DFT results

r²SCAN run on orthorhombic Cu₂CoI₄ (space group Fmm2, orthorhombic) finished: formation energy per atom = -0.4 eV/atom
GGA-PBEsol run on hexagonal RbY₂TlSe₄ (space group P6̄m2, hexagonal) finished: formation energy per atom = -1.6 eV/atom
r²SCAN run on hexagonal YIr₂Zn₃ (space group P6/mmm, hexagonal) finished: formation energy per atom = -0.5 eV/atom
OFR2 run on tetragonal Ti₅In₁₁ (space group P4mm, tetragonal) finished: formation energy per atom = -0.1 eV/atom
r²SCAN run on orthorhombic Ti₄Ru₃Cu (space group Fmmm, orthorhombic) finished: formation energy per atom = -0.6 eV/atom
r²SCAN run on SrTiIrAl (space group F-43m) finished: formation energy per atom = -0.2 eV/atom
HSE run on tetragonal TiNbSb (space group P4/nmm, tetragonal) finished: formation energy per atom = -0.4 eV/atom
DFT-LDA run on trigonal VMoP₂ (space group P3m1, trigonal) (remark: doubtful: it includes the strain energy of another functional's geometry) finished: formation energy per atom = -0.8 eV/atom
DFT-LDA run on tetragonal MnFe₅Co₂ (space group I4/mmm, tetragonal) (remark: doubtful: it includes the strain energy of another functional's geometry) finished: formation energy per atom = 0.1 eV/atom
GGA-PBEsol run on monoclinic Ta₂Pd₄Cu₃ (space group C2/m, monoclinic) finished: formation energy per atom = -0.3 eV/atom
r²SCAN+rVV10 run on Pb4MgSe3Te2 (space group R-3m) finished: formation energy per atom = -0.7 eV/atom
MACE-MPA-0 (machine-learned potential) run on tetragonal HfCo₂NiGe₂ (space group P4̄m2, tetragonal) finished: formation energy per atom = -0.2 eV/atom
HSE run on tetragonal cadmium aluminum oxide (space group P4̄2m, tetragonal) (remark: doubtful: it includes the strain energy of another functional's geometry) finished: formation energy per atom = -2.5 eV/atom; vs observed: CdAl2O4 (Fd-3m): formation enthalpy -1917 kJ/mol (298 K, Kubaschewski's thermochemical tables)
GGA-PBEsol run on trigonal NbIrCuAl₅ (space group P3m1, trigonal) finished: formation energy per atom = -0.4 eV/atom
r²SCAN run on rhombohedral LuCo (space group R3̄m, rhombohedral) finished: formation energy per atom = 0.3 eV/atom
r²SCAN+rVV10 run on trigonal ordered W₀.₅Mo₀.₅Se₁.₅Te₀.₅ (space group P3̄m1, trigonal) finished: formation energy per atom = -0.5 eV/atom